Computed values

compound & space group & system & observed & method & remark & result \\
\hline
Au2Ag & Cmcm & - & - & DFT-PBEsol & - & density of states within about 0.4 eV of the Fermi energy 0.272 states/eV per atom \\
monoclinic Sc₃In₂Te₆ & C2/m & - & - & DFT-r2SCAN & - & density of states within about 0.4 eV of the Fermi energy 0.257 states/eV per atom \\
trigonal HfZr₄MoN₆ & P3m1 & Ta replacing Zr (site 1 of 4), substituted fraction x = 1/16 & - & DFT-PBEsol & - & density of states within about 0.4 eV of the Fermi energy 0.356 states/eV per atom \\
(101)-oriented tetragonal Hf₄MoPd surface & P4/mmm & 9.4-Å-thick slab & - & DFT-HSE06 & doubtful: it includes the strain energy of another functional's geometry & surface energy per unit area 2.14 J/m2 \\
BaTiO3 & P21/m & (001) surface, 6.3 Å film & bulk BaTiO3 (tetragonal, P4mm): band gap 3.2 eV & vdW-DF2 & - & calculated energy gap 3.49 eV \\
Pt2Co3Ru3Al8 & I4/mmm & - & - & PET-OMat-S (machine-learned potential) & - & S-wave velocity of the polycrystalline material 3.310 km s⁻¹; θD^el 466.0 K \\
tetragonal Hf₂IrSi₂ & P4/mbm & - & - & DFT-PBEsol & - & lowest Γ-point phonon frequency excluding acoustic modes (imaginary reported as negative) 89.92 cm-1 \\
Zr2NbIn & - & (110) film, about 12 Å thick, with Sn for the outermost In & - & DFT-PBEsol & - & mean distance to the closest neighbouring atom 2.906 Å; z_max − z_min of the atomic positions 10.44 Å; dNN between a substituted site and the rest of the film 3.051 Å \\
orthorhombic Au₅Ag₆Sn & Immm & - & - & DFT-r2SCAN & - & unit cell dimension a 4.063 Å; lattice parameter b 8.487 Å; unit cell dimension c 12.41 Å \\
wolframite-type NiMoO₄ & - & - & band gap 1.7 eV (polycrystal, 295 K, optical reflectance edge); NiMoO4 (C2/m): ordered moment 1.62 μB (for Ni, 1.5 K, neutron powder diffraction) & DFT-HSE06 & not the ground state & calculated max. energy gap near EF 3.106 eV; calculated energy separation between the highest filled and lowest empty states 3.106 eV; largest single-site spin moment (m_max) 1.746 Bohr magnetons \\
(010)-oriented monoclinic Ag₂Al surface & P2₁/m & 7.5-Å-thick slab & - & EAM (force field) & - & surface energy per unit area 1.11 J/m2 \\
(100)-oriented monoclinic Cu₂InGaSe₂Te₂ surface & C2 & 11.8-Å-thick slab & - & DFT-HSE06 & - & calculated lowest direct bandgap 1.794 eV \\
Rb2ReCl6 & Fm-3m & (111) surface, 17.2 Å film & - & DFT-PBEsol & not the ground state & surface energy per unit area 0.07 J/m2 \\
tetragonal CaAuZn₃ & I4mm & - & - & DFT-HSE06 & doubtful: it includes the strain energy of another functional's geometry & ΔEf -0.35 eV per atom \\
(100)-oriented tetragonal SrMg₂Ag₄ surface & I4/mmm & 10.7-Å-thick slab & - & r2SCAN+SOC & doubtful: it includes the strain energy of another functional's geometry & surface energy per unit area 0.98 J/m2 \\
rhombohedral InGa₆P₃As₄ & R3m & Ge replacing Ga (site 1 of 6), substituted fraction x = 1/18 & - & DFT-r2SCAN & - & unit cell dimension a 4.002 Å; unit cell dimension c 68.28 Å; mean distance between the dopant and its 4 nearest neighbours 2.450 Å; ΔV/V (per-atom volumes) 0.543 % \\